Computed values

Formula  Symmetry  measured  Theory  Atomic volume [Å³/atom]
ScInSn₂ intermetallic  P4/mmm  -  r2SCAN meta-GGA  23.8
TiSBr  F4̄3m  -  r2SCAN+rVV10  21.7
LuInF6  R-3  -  r2SCAN+U  17.0
TiSCl  Pmmn  -  r2SCAN+rVV10  19.9
rubidium neptunium oxide RbNp₃O₈  Cm  -  r2SCAN meta-GGA  17.5
BeBCN₃  P1  -  r2SCAN meta-GGA  9.3
Mg₂SnP₂Te  P3  -  r2SCANh  27.5
barium lead titanium oxide BaPbTi₂O₆  I4mm  -  r2SCAN meta-GGA  13.0
cesium manganese vanadium fluoride Cs₂MnVF₆  Pmma  -  r2SCAN+U  18.8
calcium copper zinc phosphide Ca₂CuZn₂P₃  P6₃/mmc  volume = 19.04 Å³/atom (diffraction)  HSE06 hybrid DFT  19.0
potassium sodium sulfide K₅NaS₃  Imm2  -  HSEsol  31.2
Y₂RuZn₃ intermetallic  P2₁/m  -  r2SCAN meta-GGA  19.2
zinc beryllium nitride ZnBe₂N₂  Amm2  -  HSE06 hybrid DFT  9.2
lithium platinum sulfide Li₂PtS₃  C2/m  -  r2SCAN+rVV10  16.2
BeAl₂O₄ (beryllium aluminium oxide)  I4̄2d  BeAl2O4 (Pnma): volume = 8.12 Å³/atom (298 K, diffraction)  r2SCAN meta-GGA  9.3
K₈Pb intermetallic  I4/mmm  -  r2SCAN meta-GGA  62.0
lithium copper sulfide LiCuS  P4/nmm  -  HSEsol  13.7
potassium lithium tantalum oxide KLi₂TaO₄  Ama2  -  r2SCAN meta-GGA  14.1
Fe₂Si₂O₅(OH)₄  P1  -  r2SCAN+U  10.3
Sm₂Rh₇ intermetallic  R3̄m  -  DFT (PBE)  17.6
orthorhombic perovskite lanthanum scandium oxide  -  volume = 13.31 Å³/atom (diffraction)  r2SCAN+U  13.3
PbPdF6  R-3  -  DFT (PBE)  17.8
Li₅V₃Te₇O₃₀  P1  -  r2SCAN+U  11.9
K3Ag3BiSb  R3m  -  r2SCAN meta-GGA  31.6
europium iridium beryllium silicide EuIr₂BeSi  I4mm  -  DFT (PBE)  16.7
Li₂Cr₃SbO₈  P4₃32  -  r2SCAN+U  10.6
Rb2NaYF6  I4/m  Rb2NaYF6 (Fm-3m): volume = 17.59 Å³/atom (diffraction)  r2SCAN+rVV10  16.8
Ag₂BiTeI₃  Pm  -  r2SCAN+rVV10  34.8
YSc2Si2  P42/mnm  -  r2SCAN meta-GGA  20.9
Cs₂SiF₆ (cesium silicofluoride)  Fm3̄m  volume = 19.52 Å³/atom (diffraction)  r2SCAN meta-GGA  19.5
Zr3Ta2Os2Ir3  Immm  -  DFT (PBE)  17.7
KOsGe2  R-3m  -  r2SCAN+rVV10  22.9